Simulation summary

* tetragonal Ba5 Mn5 O13 [P4/m, No. 83], in the Sr₅Mn₅O₁₃ lattice: GGA-PBEsol N(E) within ~0.4 eV of EF 0.152 states/eV per atom, degree of spin polarisation around EF 55.72 %, largest local magnetic moment (spin contribution) 3.059 μB
* tetragonal As1 Ba1 Cd1 F1 [P4/nmm, No. 129]: HSE calculated Eg 1.7 eV
* triclinic C₂H₁₈CdN₂O₁₂S₂ [P-1, No. 2], (001) in-plane biaxial strain of +0.8%: r2SCAN+D3(BJ) V/N 9 A^3/atom; vs experimental value: unstrained C2H18CdN2O12S2 (P-1): volume = 9.09 Å³/atom (293 K, diffraction)
* alpha-PbO [P4/nmm], +6.75% shear strain between [100] and [001]: vdW-DF-cx me* 0.31 m₀
* tetragonal Ga2 Pd9 Ta1 [I4/mmm, No. 139], I4/mmm configuration, 56% heteroatomic pairs: HSE (remark: doubtful: it includes the strain energy of another functional's geometry) ΔEf -0.7 eV atom⁻¹
* monoclinic Hf2 Se6 Ti1 [C2/m, No. 12], uniaxial strain ∥ [010]: -1%: HSE06+D3 calculated Eg 0.6 eV
* tetragonal Mn1 Nb1 O6 Sr2 [I4/m, No. 87]: r²SCAN largest local magnetic moment (spin contribution) 3.641 μB, median energy of optical transitions 5.837 eV, total energy with respect to the Fm-3m structure -16.60 meV per atom
* sigma-Ta₂Al [P4₂/mnm, No. 136]: PET-MAD-S 1.6 (machine-learned potential) V/N 17 A^3/atom
* rhombohedral Bi2 Se1 Te2 [R3m, No. 160]: HSE calculated Eg 0.9 eV; vs experimental value: Bi2 Se1 Te2 (kawazulite, rhombohedral tetradymite-type, R-3m): band gap = 0.3 eV (single crystal, 295 K, infrared reflectance with Kramers-Kronig analysis)
* trigonal Cd2 Hg1 Mg3 Se6 [P3m1, No. 156], at 2 GPa: HSE calculated lowest direct band-gap energy E_dir 1.719 eV, orientationally averaged effective hole mass (harmonic average) 0.400 m₀
* C6H5I2N [P212121], -1% biaxial strain in the (010) plane: r2SCAN+D3(BJ) distance from hydrogen to the furthest atom in its first coordination sphere 1.084 Å
* Ag4Cu5Al3 [P3m1]: GGA-PBEsol ΔEf -0.1 eV atom⁻¹